DFT results

Q: What does optB86b-vdW give for the platinum palladium germanide Pt2PdGe2 (Amm2, No. 38) (at 2.5 GPa)?
A: The density of states within about 0.2 eV of the Fermi energy is 0.400 states/eV per atom.

Task: estimate the DFT-LDA result for In2PAs (P-4m2) (+2% uniaxial strain along [001], other dimensions held) (remark: without LO-TO splitting).
Answer: highest Γ-point phonon frequency 297 1/cm

Q: What does HSE06@PBE give for AlGa2B3N6 (R3, No. 146) (at 3 GPa)?
A: The theoretical E_g is 2.94 eV.

Q: What does GGA-PBEsol give for FeCdOS (R3m, No. 160) (-1.5% uniaxial strain along [0001])?
A: The magnetic moment per atom is 0.94 μ_B/atom.

Q: What does HSE06@PBE give for ZnCdSSe (Cm, No. 8) (+3% biaxial strain in the (010) plane)?
A: The theoretical minimum direct energy gap is 1.536 eV.
When Cd0.5Zn0.5S0.5Se0.5 (wurtzite, P63mc) is measured, the band gap is 2.43 eV (film, 300 K, optical transmission).

Task: estimate the GW (G₀W₀@PBE) result for θ-Al2O3 (C2/m, No. 12).
Answer: theoretical E_g 7.21 eV
In experiments on it, the band gap is 7.4 eV (θ).

Q: What does GGA-PBEsol give for h-ScN (P63/mmc)?
A: The atomic volume is 13.1 A^3/atom.
In the lab, ScN (Fm-3m) shows a volume of 11.39 Å³/atom (diffraction).

Task: estimate the PET-OMat-S (machine-learned potential) result for the lithium tantalum osmium oxide Li2TaOsO6 (R3, No. 146) (-2.4% biaxial strain in the (0001) plane).
Answer: strain-induced change in total energy 8.335 meV/atom and average in-plane stress (tensile positive) -5.304 GPa

Q: What does r2SCAN meta-GGA give for the hafnium tungsten titanium oxide HfWTi2O8 (Imm2, No. 44) (-1.6% uniaxial strain along [010])?
A: The atomic volume is 11.1 A^3/atom.

Q: What does vdW-DF-cx give for intermetallic IrRhAl6 (P-6m2, No. 187) (remark: doubtful: it includes the strain energy of another functional's geometry)?
A: The E_form is -0.50 eV per atom.

Task: estimate the r2SCAN meta-GGA result for MnZn2P2O9 (I4cm, No. 108).
Answer: maximum local spin moment 2.600 μ_B

Task: estimate the GGA-PBEsol result for lambda-Ta2O5 (Pbam, No. 55) (at 10 GPa).
Answer: atomic volume 11.7 A^3/atom
Experiment gives Ta2O5 (Pmmm) at ambient pressure a volume of 12.73 Å³/atom (diffraction).

Task: estimate the PBEsol0 result for AlGa2BAs4 (Pm, No. 6) (-1.5% uniaxial strain along [100]).
Answer: theoretical minimum direct energy gap 1.994 eV

Task: estimate the r2SCAN meta-GGA result for Na4SSe (Amm2) (on the lattice of Ag4SSe).
Answer: harmonic mean of the directional hole effective masses 0.645 m_e

Q: What does PBE0 give for the scandium aluminum oxide ScAl3O6 (R3, No. 146)?
A: The theoretical minimum direct energy gap is 7.837 eV.

Task: estimate the GGA-PBE result for tetrataenite (FeNi) (remark: without LO-TO splitting).
Answer: highest Γ-point phonon frequency 286 1/cm

Task: estimate the rev-vdW-DF2 result for the vanadium chloride VCl3 (R-3, No. 148).
Answer: atomic volume 21.8 A^3/atom
As measured, it has a volume of 22.62 Å³/atom (diffraction).

Task: estimate the GGA-PBEsol result for the ruthenium nickel germanide RuNiGe2 (P2_1/m, No. 11) (+1.2% biaxial strain in the (001) plane).
Answer: density of states within about 0.2 eV of the Fermi energy 0.419 states/eV per atom, strain-induced change in total energy 2.914 meV/atom and average in-plane stress (tensile positive) 2.953 GPa

Q: What does HSE06 hybrid DFT give for SiGeO4 (Cmmm, No. 65)?
A: The theoretical minimum direct energy gap is 4.326 eV.

Q: What does PET-OMAD-S (machine-learned potential) give for Ga4P2SbAs (Cm, No. 8) (+1.2% biaxial strain in the (001) plane)?
A: The atomic volume is 23.0 A^3/atom.

Task: estimate the MEAM (force field) result for intermetallic MnFe2Co (Pmmm, No. 47).
Answer: bulk modulus 186 GPa

Q: What does r2SCAN meta-GGA give for Hg6Sb3As (R-3m)?
A: The atomic volume is 30.4 A^3/atom.

Q: What does WC give for sphalerite-type CdTe?
A: The theoretical E_g is 0.62 eV.
In the lab, it shows a band gap of 1.5 eV (sphalerite, at Γ).

Task: estimate the SCAN result for the magnesium aluminum zirconium oxide MgAl2ZrO6 (P4/mmm, No. 123) (remark: without LO-TO splitting).
Answer: highest Γ-point phonon frequency 894 1/cm